Calculated properties

In experiments on MnBaSb2 (I4/mmm), the ordered moment is 3.95 μB (for Mn, at 4 K, by neutron diffraction, on a single crystal). We ran GGA-PBEsol on tetragonal MnBaSb2 (I4/mmm) and found that its maximum spin magnetic moment on a single atom is 3.610 Bohr magnetons.

When rhombohedral Cr3MgLi4O8 (R-3m) is calculated with PBE+U, the maximum spin magnetic moment on a single atom is 2.750 Bohr magnetons.

When orthorhombic CoScSr2O5 (Ima2) is calculated with r²SCAN, the maximum spin magnetic moment on a single atom is 2.860 Bohr magnetons.

When V3Fe2PbO8 (Ama2) is calculated with PBE+U, the maximum spin magnetic moment on a single atom is 3.730 Bohr magnetons.

We ran PBE+U on orthorhombic Al2Ni2Bi2O9 (Pbam) and found that its maximum spin magnetic moment on a single atom is 1.260 Bohr magnetons.

When NiI3O9 (P3) is calculated with r²SCAN, the maximum spin magnetic moment on a single atom is 1.780 Bohr magnetons.

We ran PW91 on rhombohedral Zn12MoW (R-3m) (-3% biaxial strain in the (0001) plane) and found that its maximum spin magnetic moment on a single atom is 0.165 Bohr magnetons, its E_strain is 25.53 meV/atom and its ⟨σ_∥⟩ (tension positive) is -9.334 GPa.

We ran GGA-PBEsol on hexagonal Nb3CrS6 (P6322) (spins alternating (0001) planes) and found that its maximum spin magnetic moment on a single atom is 2.441 Bohr magnetons and its energy referenced to the state obtained from a ferromagnetic (FM) initial guess is 32.98 meV per Cr atom.

We ran GGA-PBE on rhombohedral Ga4Pd7Fe3 (R3) and found that its maximum spin magnetic moment on a single atom is 3.040 Bohr magnetons.

We ran r²SCAN on triclinic copper(II) hexafluorotitanate (CuTiF6) (P-1) (on the lattice of CuSnF6) and found that its maximum spin magnetic moment on a single atom is 0.806 Bohr magnetons.

We ran LAK on cubic NbFeCaBaO6 (F-43m) (remark: not the ground state) and found that its maximum spin magnetic moment on a single atom is 4.173 Bohr magnetons.

When monoclinic CoCr2Na3O6 (C2/m) is calculated with PBE+U, the maximum spin magnetic moment on a single atom is 2.920 Bohr magnetons.

When tetragonal NbVBa2O6 (P4/mmm) is calculated with MS2 (remark: doubtful), the maximum spin magnetic moment on a single atom is 1.608 Bohr magnetons.

As measured, CuF2 (P21/c) has an ordered moment of 0.75 μB (for Cu, at 1.9 K, by neutron diffraction, on a powder). We ran r²SCAN on monoclinic CuF2 (P21/c) (-3% uniaxial strain along [001]) (remark: not the ground state) and found that its maximum spin magnetic moment on a single atom is 0.786 Bohr magnetons.

We ran HSE on rhombohedral vanadium(III) chloride (VCl3) (R-3) (remark: not the ground state) and found that its maximum spin magnetic moment on a single atom is 1.796 Bohr magnetons.

Measurements on Li2IrO3 (Fddd) find an ordered moment of 0.47 μB (for Ir, for a moment that rotates on an ellipse, at 5.6 K, by neutron diffraction, on a powder). We ran GGA-PBE on monoclinic lithium iridate (Li2IrO3) (C2/m) and found that its maximum spin magnetic moment on a single atom is 0.537 Bohr magnetons.